Computed values

Calculations on CrBe₂O₄ (Pbam, no. 55) with r2SCAN yield a magnetic moment of 0.00 μ_B/atom.

Calculations on galena (PbS) (Fm-3m) with PBEsol yield a density ρ of 7.758 g cm⁻³, a ⟨dNN⟩ of 2.947 Å, a lattice parameter along the a axis of 5.895 Å and an average of the 6 shortest interatomic distances from the S site of 2.947 Å. In experiments on PbS (Fm-3m), the density is 7.597 g/cm³ (galena, at STP) and a = 5.936 Å (cubic, 299 K).

With HSE06, we obtain for ordered Ta₁.₅Nb₀.₅O₅ (Amm2, no. 38) (+1.5% axial strain in the [100] direction) a computed lowest direct band-gap energy E_dir of 4.161 eV.

With PBEsol+D3, we obtain for LiF (+1% axial strain in the [001] direction) a strain-induced change in total energy of 0.342 meV/atom and a uniaxial normal stress (compression negative) of 1.336 GPa.

Calculations on ordered Sc₂Se₁.₅Te₁.₅ (P2/m, no. 10) with PET-OMAD-S+D3(BJ) (machine-learned potential) yield a ΔEf of -1.42 eV atom⁻¹.

Calculations on Mg7V (I4/mmm) (-2.4% biaxial strain in the (110) plane) with PBE yield an out-of-plane strain ε⊥ for the (110) orientation of 2.965 %.

With r2SCAN, we obtain for ordered Cd₀.₂Hg₀.₈Te (Imm2, no. 44) a mean atomic volume of 35.5 Å3/atom.

With PBE, we obtain for a sheet of SnZnSSe (+2% uniaxial strain in its plane, at right angles to a shortest lattice vector) (remark: doubtful: it relaxed to a cell whose proportions differ from the given one's by over 8%) a CBM depth below vacuum of 4.51 eV.

Calculations on Ag₂AuSb (P6̄m2, no. 187) with PBEsol yield a mean atomic volume of 19.2 Å3/atom.

Calculations on a sheet of TiSSe (on the lattice of SnSSe) with PBE (remark: doubtful) yield an ionisation energy of 5.97 eV.

Calculations on defect chalcopyrite CdGa2S4 (I-4) (+1.5% uniaxial strain along [100]) with HSE06@PBE yield a computed band-gap energy of 3.13 eV. Experimentally, unstrained CdGa2S4 (I-4) has a band gap of 3.44 eV (single crystal, photoelectric measurements).

Calculations on RuGe (P6₃/mmc, no. 194) with PBEsol yield a density ρ of 7.953 g cm⁻³, a ⟨dNN⟩ of 2.399 Å, a lattice parameter along the a axis of 4.156 Å, a unit-cell edge length c of 4.850 Å and a min. NN distance for Ru of 2.399 Å.

Calculations on Ba3BPO7 (P63mc) with r2SCAN yield a lattice parameter along the a axis of 5.521 Å, a unit-cell edge length c of 14.70 Å, a density ρ of 4.843 g cm⁻³, a ⟨dNN⟩ of 1.775 Å, a minimum first-shell distance around O of 1.392 Å and a longest center-to-vertex distance in the O coordination polyhedron of 1.540 Å. When it is measured, a = 5.49, c = 14.755 Å and the density is 4.883 g/cm³ (hexagonal, calculated from X-ray cell).

With r2SCAN+D3(BJ), we obtain for sulvanite-type TaCu₃Se₄ (uniaxial strain ∥ [111]: +2.4%, transverse dimensions constant) an average electron effective mass of 1.05 m0.

With r2SCAN, we obtain for a two-dimensional structure of HgSnSe₂ an average electron effective mass of 0.37 m0.

Calculations on In4C2Ge (R3m) with rev-vdW-DF2 yield a mean atomic volume of 20.8 Å3/atom.

With MACE-MPA-0 (machine-learned potential), we obtain for LiSbTe₂ (C2/m, no. 12) a mean atomic volume of 28.7 Å3/atom.

Calculations on AgCoGdB₂ (I4̄m2, no. 119) with PET-OMat-S (machine-learned potential) yield a ΔEf of -0.03 eV atom⁻¹.

With MEAM (force field), we obtain for Cu₃Pt (C2/m, no. 12) (-2.25% isotropic strain within the (100) plane) a strain-induced change in total energy of 12.26 meV/atom and a mean biaxial stress (tension positive) of -7.292 GPa.

Calculations on Tl2As2SnS6 (P-3) (+1% uniaxial strain along [0001]) with MACE-MPA-0 (machine-learned potential) yield a strain-induced change in total energy of 0.257 meV/atom and a uniaxial normal stress (compression negative) of 0.295 GPa.

With PET-MAD-S 1.6 (machine-learned potential), we obtain for Al₆N₂As₃Sb (P3m1, no. 156) a bulk modulus of 82 GPa.

Calculations on RuTiBa₂O₆ (P4/mmm, no. 123) with LDA yield a density of states within about 0.2 eV of the Fermi energy of 0.399 states/eV per atom and a highest spin magnetic moment among all atomic sites of 0.000 μ_B.

Calculations on HfTaGe2Si2 (C2) with PBEsol yield a ΔEf of -0.48 eV atom⁻¹.

With MACE-MPA-0 (machine-learned potential), we obtain for Al₄CuRu (P4/mmm, no. 123) a mean atomic volume of 16.6 Å3/atom.